First-principles data

Task: estimate the MACE-MPA-0 (machine-learned potential) result for NW in P6_3/mmc, no. 194.
Answer: bulk modulus 514 GPa
Experiment gives NW (P-6m2) a bulk modulus of 383 GPa.

Task: estimate the DFT (r2SCAN) result for B2Fe5Si in I4/mcm, no. 140 (remark: doubtful).
Answer: volume 9.9 Å³/atom

Task: estimate the DFT (PBEsol) result for MgMoO3 in Cmcm, no. 63.
Answer: density of states within about 0.2 eV of the Fermi level 0.593 states/eV per atom

Task: estimate the r2SCAN+rVV10 result for Mo2S7SeW2 in Pm, no. 6.
Answer: hole mass (harmonic mean over directions) 0.684 m_e

Q: What does GW (G0W0@PBE) give for Au2KLiS2 in Amm2, no. 38 (under biaxial strain of +1.6% in the (001) plane, other dimensions fixed)?
A: The calculated smallest direct gap is 3.147 eV.

Q: What does DFT (LDA) give for SnSiMoO6 in R3 (remark: doubtful: it includes the strain energy of another functional's geometry)?
A: The energy of formation is -2.18 eV/atom.

Task: estimate the DFT (r2SCAN) result for Al2BiLaO6 in P4/mmm, no. 123 (cell parameters taken from LaYAl2O6) (remark: doubtful).
Answer: hole mass (harmonic mean over directions) 1.203 m_e

Q: What does DFT (PBEsol) give for LaZn in Pm-3m?
A: The volume is 25.1 Å³/atom.
Experiment gives it a volume of 26.37 Å³/atom (diffraction).

Task: estimate the DFT (PBEsol) result for CoIrNi2Si8 in R3m, no. 160 (external pressure of 6 GPa).
Answer: density of states within about 0.4 eV of the Fermi level 0.209 states/eV per atom

Q: What does DFT (PBE) give for SbScSe3 in Immm, no. 71?
A: The volume is 25.6 Å³/atom.

Q: What does PBE+D3(BJ) give for In4SSe3 in P3m1, no. 156 (P3m1 atomic arrangement with 0% mixed pairs)?
A: The energy of formation is -0.51 eV/atom.

Task: estimate the PET-OMat-S+D3(BJ) (machine-learned potential) result for NbO4Y in P2/c, no. 13 ((010) biaxial strain, ε = +1.5%).
Answer: volume 12.5 Å³/atom
In the lab, unstrained NbO4Y (C2/c) shows a volume of 12.22 Å³/atom (diffraction).

Task: estimate the DFT (PBEsol) result for BiGaNi2 in Pmn2_1, no. 31.
Answer: calculated band gap 0.00 eV

Q: What does PET-OMat-S (machine-learned potential) give for α-quartz SiO2 in P3121 (-1% biaxial strain in the (0001) plane)?
A: The lowest optical phonon at the zone centre (negative if imaginary) is 122.6 cm⁻¹.

Task: estimate the LAK result for Pb3HfNb2O9 in Cmmm (remark: doubtful: it includes the strain energy of another functional's geometry).
Answer: energy of formation -2.42 eV/atom

Q: What does WC give for O6PbSnSr2 in C2/m, no. 12?
A: The calculated smallest direct gap is 0.871 eV.

Task: estimate the CHGNet 0.3.0+D3(BJ) (machine-learned potential) result for cubic CsF3Pb (+0.5% [001] uniaxial strain).
Answer: volume 23.1 Å³/atom
Experiment gives unstrained CsF3Pb (Pm-3m) a volume of 22.12 Å³/atom (diffraction).

Q: What does DFT (PBEsol) give for Pb3ZrTi2O9 in Pm (+1.5% shear strain between [100] and [010]) (remark: doubtful)?
A: The hole mass (harmonic mean over directions) is 0.514 m_e.

Q: What does DFT (LDA) give for rock-salt CTa in Fm-3m, no. 225?
A: The density of states within about 0.2 eV of the Fermi level is 0.325 states/eV per atom and the mean Fermi velocity is 9.344 10⁵ m/s.

Q: What does GW (G0W0@PBE) give for CaCsH3 in Pm-3m, no. 221 (under biaxial strain of +2% in the (111) plane, other dimensions fixed)?
A: The calculated band gap is 5.40 eV.

Q: What does DFT (LDA) give for MnCoPdNi in Pmmm (-3% biaxial strain in the (100) plane)?
A: The calculated band gap is 0.00 eV.

Task: estimate the PET-OMAD-S (machine-learned potential) result for AsCd2Cl in R3m, no. 160.
Answer: volume 29.0 Å³/atom

Task: estimate the DFT (r2SCAN) result for C5NbTa2Ti2 in R3m, no. 160.
Answer: volume 10.8 Å³/atom

Task: estimate the DFT (PBE) result for AlZrCN in P4/mmm (-0.75% biaxial strain in the (001) plane).
Answer: volume 11.2 Å³/atom